First-principles data

Crystal, Space group, Case, Functional, Remark, Result, lab value
olivine Cd2GeO4, -, -, r2SCAN, -, calculated VBM–CBM gap 1.75 eV, "band gap = 3.15 eV (powder, photoelectrolysis spectra)"
BiAl(BO3)2, R-3, -, "r²SCAN, of the electrons alone, at long wavelengths", -, optical birefringence 0.108; refractive index 1.978, -
ordered CdGeAs1.5P0.5, C2, -, r2SCAN, -, D_calc 5.29 g/cm^3; formation energy ΔE_cp relative to the most competing phases 2 meV/atom, -
Er2Be2GeO7, P-421m, -, r2SCAN, 4f moments left out, net magnetic moment μ 0.00 μB per atom, -
RbCd(SCN)3, P21/c, (010) surface, r2SCAN, -, E_surf 0.14 J/m², -
CaLaGe3, Fmmm, -, r2SCAN, -, bulk modulus B 51 GPa, -
TbMnO3, Pnma, -, HSE06, 4f levels left out, calculated E_g (direct) 2.90 eV, "smallest direct gap = 1.7 eV (single crystal, 295 K, ellipsometry)"
ordered Cd0.2Zn0.8Se0.8S0.2, Imm2, -, ensemble Monte Carlo (on r²SCAN's valleys corrected by HSE06), -, (v_peak − v_d(2E_peak))/v_peak for electrons 36 %; maximum of the electron velocity–field curve 1.90 10⁷ cm/s; field required for 90% of maximum electron velocity 26 kV/cm; Monte Carlo electron mobility along the field 810 cm² V⁻¹ s⁻¹; electric field at peak electron drift velocity 34 kV/cm; electron ⟨E⟩ at 20 kV/cm 0.087 eV, -
ilmenite-type NaNbO3, R-3, -, r²SCAN+rVV10, -, "lattice thermal conductivity along the most conductive direction at 300 K (BTE, r2SCAN) 6.76 W m⁻¹ K⁻¹", -
Th3P2N2, R-3m, -, rev-vdW-DF2, -, calculated VBM–CBM gap 0.85 eV, -
Rb2SnAs2O6, R-3m, -, r²SCAN+rVV10, -, G 36 GPa; Young's modulus 91 GPa, -
Al2Si2O7, C2/c, -, "r²SCAN, of the electrons alone, at long wavelengths", -, refractive index 1.646; optical birefringence 0.014, "Al2Si2O7 (high-pressure phase): refractive index = 1.757 (at 589 nm, mean index, synthesised above about 100 kbar, possible OH content)"
Sr3Ru2O7, I4/mmm, -, r2SCAN, -, D_calc 6.08 g/cm^3; formation energy ΔE_cp relative to the most competing phases 6 meV/atom; E_coh 5.37 eV per atom; D(E_F) 0.17 per eV per atom, -
cubic CaGeO3 perovskite, Pm-3m, -, r2SCAN, -, enthalpy of formation -2.42 eV per atom, "CaGeO3 (P-1): formation enthalpy = -1280 kJ/mol (298 K, thermochemical tables)"
Y2Ni12P7, P-6, -, r2SCAN, -, D_calc 7.12 g/cm^3; formation energy ΔE_cp relative to the most competing phases -9 meV/atom; E_coh 4.98 eV per atom; D(E_F) 0.47 per eV per atom, -
CaNi5Si2(101) surface, I4/mmm, non-spin-polarized, r2SCAN, -, vacuum work function 4.13 eV, -
La2BC(40-3) surface, C2/m, -, r2SCAN, -, vacuum work function 2.71 eV, -
Sr3MgSi2O8, C2/c, -, "r²SCAN, at 300 K with vibrations", -, equilibrium volume at 300 K (r2SCAN + phonons) 12.96 Å^3/atom, Sr3MgSi2O8 (P21/c): volume = 12.78 Å³/atom (diffraction)
YCu4P2, R-3m, -, r2SCAN, -, G 46 GPa; Young's modulus 123 GPa, -
Sm4Ag3Zn, P4/mmm, -, r2SCAN, -, D_calc 8.33 g/cm^3; formation energy ΔE_cp relative to the most competing phases 0 meV/atom; D(E_F) 0.71 per eV per atom, -
Ba3ZnO4, R-3c, -, "strained cells' levels (r²SCAN, without spin-orbit coupling)", -, electron DP constant 2.1 eV, -
monoclinic Bi3FeMo2O12, -, -, r2SCAN, -, bulk modulus B 82 GPa, -
Cu4MnS4, I-42m, -, HSE06, -, calculated VBM–CBM gap 0.00 eV, -
Ba5Bi3, P6_3/mcm, -, r²SCAN+rVV10, -, G 16 GPa; Young's modulus 40 GPa, -